Simulation summary

At the r2SCAN+rVV10 level, Lu$_{2}$IrH$_{2}$ (I4/mmm, tetragonal) shows a calculated E$_{gap}$ of 0.00 eV.
At the DFT-r2SCAN level, LiMgCoAl$_{3}$ (P3m1, trigonal) shows a calculated E$_{gap}$ of 0.00 eV.
At the DFT-HSE06 level, Ca4NCl5 (C2/m) shows a calculated minimum direct band gap of 3.90 eV.
At the phonons alone in r2SCAN, at 300 K level, RuRhAl$_{2}$ (Fm-3m, cubic) shows a mean free path of conduction electrons at 300 K with the r2SCAN meta-GGA of 41.8 nm.
According to DFT-HSE06, La$_{4}$Ge$_{3}$ (I-43d, cubic) has an atomic volume of 29.6 Å³ per atom.
At the DFT-r2SCAN level, Cs$_{3}$AgO (R-3, rhombohedral) shows a formation enthalpy of -0.63 eV per atom.
According to DFT-r2SCAN, K2O (P-62m) has a high-frequency dielectric constant ε$_{∞}$ (r2SCAN) of 3.05.
According to HSE06 (with r2SCAN's spin-orbit coupling added), HgIn2Se2 (P-6m2) (gap: HSE06, wavelength: 589, thickness: 500) has a calculated electronic band gap E$_{g}$ with SOC included of 1.25 eV and a calculated offset of the smallest direct gap above the band gap in the presence of spin-orbit interaction of 0.00 eV.
At the a learned potential, Reuss's bound at 300 K, on a structure that the potential relaxed and DFT didn't level, B2Ir5Mg2Zn (P4/mbm) shows a Reuss bulk modulus at 300 K from a machine-learning interatomic potential of 215.4 GPa.
According to DFT-r2SCAN, LiGaS$_{2}$ (P-4m2, tetragonal) has a mass density of 2.96 g cm⁻³. In the lab, LiGaS2 (Pna21) shows a density of 2.94 g/cm³ (calculated X-ray density).
At the DFT-HSE06 level, Rb2Pb2O3 (R-3m) shows a formation enthalpy of -1.18 eV per atom.
At the r2SCAN+rVV10 level, double perovskite Cs$_{2}$NaScCl$_{6}$ (Fm-3m, cubic) shows a highest Γ-point phonon frequency without LO–TO splitting of 304 cm^-1, a position of the strongest Raman peak between 120 and 400 cm⁻¹ of 147 cm^-1, a scattering efficiency S of the strongest band at Raman shifts from 120 to 400 cm⁻¹ of 115.0 10⁻⁹ per cm and steradian, a total Raman efficiency S$_{tot}$ in the 120–400 cm⁻¹ window without LO lines of 171.5 10⁻⁹ per cm and steradian and an integrated intensity of the strongest Raman peak between 120 and 400 cm⁻¹ relative to the whole spectrum of 61 %. Experiment gives it a highest zone-centre phonon of 294 cm⁻¹ (Raman spectroscopy).